We ran r²SCAN on zinc-blende indium(III) phosphide in F-43m (+1% biaxial strain in the (110) plane) and found that its average volume per atom is 26.1 Å³ per atom. As measured, unstrained InP (F-43m) has a volume of 25.03 Å³/atom (diffraction). When CoAsS (cobalt arsenic sulfide) in Pmn2$_1$ is calculated with r²SCAN, the average volume per atom is 14.7 Å³ per atom. Measurements on CoAsS (Pca21) find a volume of 14.49 Å³/atom (diffraction). When beta-TaNO in P21/c (-0.8% biaxial strain in the (010) plane) is calculated with r2SCAN+D3(BJ)-ATM+SOC, the average volume per atom is 10.5 Å³ per atom. In experiments on unstrained TaNO (P21/c), the volume is 10.66 Å³/atom (diffraction). When Cu$_2$InCoSe$_4$ in I-42m is calculated with GGA-PBEsol, the average volume per atom is 21.6 Å³ per atom.